PBE run on wurtzite CdTe [P63mc] finished: calculated E_g = 0.65 eV [experiment: CdTe (P63mc): band gap 1.47 eV (film, UV-Vis absorption)]
PBE0@PBE run on rhombohedral CaCN₂ [R-3m, No. 166] finished: calculated E_g = 5.61 eV